Calculated properties

We ran DFT (PBEsol) on In2AlPSb2 (space group P1) and found that its cell volume per atom is 29.3 Å³/atom.
When RbLi5H4At2 (space group C222) is calculated with HSE06 hybrid DFT, the cell volume per atom is 18.3 Å³/atom.
When Y2O2Te (space group I4/mmm) (+1.6% [100] uniaxial strain) is calculated with DFT-LDA, the cell volume per atom is 18.3 Å³/atom.
We ran HSE06 hybrid DFT on Mg2PbSiAs4 (space group I-4) and found that its cell volume per atom is 26.2 Å³/atom.
When gamma''-NbNi3 (space group I4/mmm) (-1% [001] uniaxial strain) is calculated with MS-PBEl, the cell volume per atom is 12.0 Å³/atom. Experimentally, unstrained NbNi3 (I4/mmm) has a volume of 12.14 Å³/atom (diffraction).
When HfSn2S4Se2 (space group Cm) (+2.4% (001) biaxial strain) is calculated with HSE06+D3(BJ), the cell volume per atom is 23.4 Å³/atom.
We ran DFT (PBEsol) on Bi2Ti4O11 (space group C2/m) (-1% (001) biaxial strain) and found that its cell volume per atom is 12.0 Å³/atom. When unstrained Bi2Ti4O11 (C2/m) is measured, the volume is 12.24 Å³/atom (diffraction).
When La2Au (space group Fm-3m) is calculated with HSE06 hybrid DFT, the cell volume per atom is 33.8 Å³/atom.
When K2CuF2Br2 (space group C2/m) is calculated with r2SCAN+rVV10, the cell volume per atom is 21.8 Å³/atom.
When Co7Al (space group Fm-3m) (+0.75% [001] uniaxial strain) is calculated with r2SCAN meta-GGA, the cell volume per atom is 11.1 Å³/atom.
We ran r2SCAN meta-GGA on HfVPd2Si4 (space group P4/mmm) and found that its cell volume per atom is 14.3 Å³/atom.
When Mo2Ir (space group P-6m2) is calculated with PET-OMat-S (machine-learned potential), the cell volume per atom is 15.4 Å³/atom.
We ran rVV10 on ZrAs2O6F2 (space group P-3m1) (2 GPa) (remark: doubtful: it relaxed to a cell whose proportions differ from the given one's by over 8%) and found that its cell volume per atom is 13.3 Å³/atom.
When BaBi2O4 (space group C2/m) (+2.4% (100) biaxial strain) is calculated with DFT-LDA, the cell volume per atom is 18.3 Å³/atom.
We ran AM05 on InSnF5 (space group Immm) (-0.75% (001) biaxial strain) and found that its cell volume per atom is 20.5 Å³/atom.
We ran MACE-MPA-0 (machine-learned potential) on Cd2Zn3S2Se3 (space group Imm2) (-0.75% [010] uniaxial strain) and found that its cell volume per atom is 24.5 Å³/atom.